Computed values

- SbTaO4 [Cmmm]: MACE-MPA-0+D3(BJ) (machine-learned potential) formation enthalpy -2.25 eV per atom
- manganese monoselenide (MnSe) [P6_3/mmc]: r2SCAN meta-GGA (remark: not the ground state; doubtful: it includes the strain energy of another functional's geometry) formation enthalpy -0.70 eV per atom; vs measured: MnSe (Fm-3m): formation enthalpy -156 kJ/mol (give or take 0.054, at 298 K, by Knudsen effusion)
- CuCdCrF6 [P-31c]: PBE+U formation enthalpy -2.42 eV per atom
- Tl4Cl3Br [Pmmm]: MACE-MPA-0 (machine-learned potential) formation enthalpy -1.05 eV per atom
- ZrVSi2 [Pmc2_1]: MACE-MPA-0 (machine-learned potential) formation enthalpy -0.58 eV per atom
- NaKHgTe2 [P-4m2]: PET-MAD-S 1.6 (machine-learned potential) formation enthalpy -0.59 eV per atom
- InGaBAs3 [P3m1]: WC (remark: doubtful: it includes the strain energy of another functional's geometry) formation enthalpy 0.09 eV per atom
- B2NSb [C2/m]: rev-vdW-DF2 formation enthalpy 0.08 eV per atom
- SnCdSeTe [R3m]: DFT-LDA formation enthalpy -0.36 eV per atom
- HfCrN2 [P-3m1]: DFT (PBEsol) formation enthalpy -0.96 eV per atom
- NbMo [Cmmm]: DFT (PBEsol) formation enthalpy -0.08 eV per atom
- Ag2Pb2Ni3O6 [P-31m]: PBE+U formation enthalpy -0.69 eV per atom
- ordered Na0.5Li0.5AlO2 [Pc]: MACE-MPA-0 (machine-learned potential) formation enthalpy -2.77 eV per atom
- LaScIn6 [P4/mmm]: DFT (PBE) (remark: doubtful: it includes the strain energy of another functional's geometry) formation enthalpy -0.38 eV per atom
- Ti3Mo3Al4 [Amm2]: DFT (PBEsol) formation enthalpy -0.23 eV per atom
- AgGa3 [P63/mmc]: SevenNet-0 (machine-learned potential) formation enthalpy 0.04 eV per atom
- MgCdGe2O4 [Pm]: DFT (PBE) formation enthalpy -1.40 eV per atom
- RbGa3C5 [Amm2]: DFT (PBEsol) formation enthalpy 0.77 eV per atom
- ordered CuS0.5Te0.5 [P3m1]: DFT (PBEsol) formation enthalpy -0.08 eV per atom
- AuAg2Sn [Fm-3m]: PET-MAD-S 1.6 (machine-learned potential) formation enthalpy 0.06 eV per atom
- In3PSb2 [P3m1]: DFT (PBE) (remark: doubtful: it includes the strain energy of another functional's geometry) formation enthalpy -0.11 eV per atom
- Ag2CeAs2 [P-3m1]: r2SCAN meta-GGA (remark: doubtful: it includes the strain energy of another functional's geometry) formation enthalpy -0.70 eV per atom
- Pb3SnTi2O9 [P4/mmm]: DFT (PBEsol) formation enthalpy -2.04 eV per atom
- Na2MnO2 [C2/c]: PBE+U formation enthalpy -1.70 eV per atom